Computed values

DFT (r2SCAN) run on Ca2LaNbO6 (R3), under 16 GPa pressure finished: lattice constant a = 5.651 Å, lattice constant c = 13.94 Å, density = 5.273 g/cm³, mean distance to the nearest neighbour = 2.049 Å, shortest distance from O to its first shell of neighbours = 1.930 Å, longest distance from O to its first shell of neighbours = 2.305 Å
r2SCAN+D3(BJ) run on CH4 (C2/c) (remark: without LO-TO splitting) finished: top optical phonon = 3161 cm⁻¹
SevenNet-l3i5 (machine-learned potential) run on In3Al2NAs4 (Imm2) finished: bulk modulus = 57 GPa
DFT-PBEsol run on Ba3Hf2O7 (I4/mmm) finished: static permittivity = 36
DFT (r2SCAN) run on SiGe7 (P3m1) finished: volume = 22 Å³ per atom
hybrid DFT (HSE06) run on CsRbWF6 (P3m1) finished: volume = 19 Å³ per atom
r2SCAN+D3(BJ) run on Li2UO4 (I4/mmm) finished: lowest optical phonon at the zone centre (negative if imaginary) = -234.0 cm⁻¹, mean electronic relative permittivity = 3.838, long-wavelength refractive index (mean over directions) = 1.959, birefringence (extraordinary less ordinary index) = -0.252
DFT (r2SCAN) run on LiZn2InO4 (I-42m) finished: mean electron mass = 0.26 electron masses
DFT (r2SCAN) run on MgRuSn (Pmmm), on the lattice of MgRuGa finished: mean distance to the nearest neighbour = 2.569 Å, mean distance from the Sn site to its 4 nearest neighbours = 2.495 Å
DFT (LDA) run on Ti2In (P6_3/mmc) finished: density of states within about 0.2 eV of the Fermi level = 1.308 states/eV per atom
DFT (r2SCAN) run on TlNO3 (R3m) (remark: doubtful: it relaxed to a cell whose proportions differ from the given one's by over 8%) finished: volume = 16 Å³ per atom [measured: TlNO3 (Pnma): volume 15.61 Å³/atom (300 K, diffraction)]
DFT (r2SCAN) run on MgTiCuZn (F-43m), under 15 GPa pressure finished: density of states within about 0.2 eV of the Fermi level = 0.455 states/eV per atom, mean Fermi velocity = 4.697 10⁵ m/s
hybrid DFT (HSE06) run on Rb3KS2 (P-4m2) finished: mean electron mass = 0.36 electron masses
WC run on Ca2Cu2SiGe (P-6m2), constrained to the Ca2Zn2SiGe lattice finished: density of states within about 0.2 eV of the Fermi level = 0.783 states/eV per atom
DFT (r2SCAN) run on wurtzite SiGe (P63mc) (remark: doubtful: two programs disagree under PBEsol) finished: mean lattice thermal conductivity at 300 K = 119.2 W/(m K), lattice thermal conductivity across the c axis at 300 K = 124.7 W/(m K), lattice thermal conductivity along the c axis at 300 K = 108.2 W/(m K), mean lattice thermal conductivity at 300 K with a single isotope of each element = 172.3 W/(m K)
DFT (LDA) run on ScInCO (P63mc) finished: volume = 13 Å³ per atom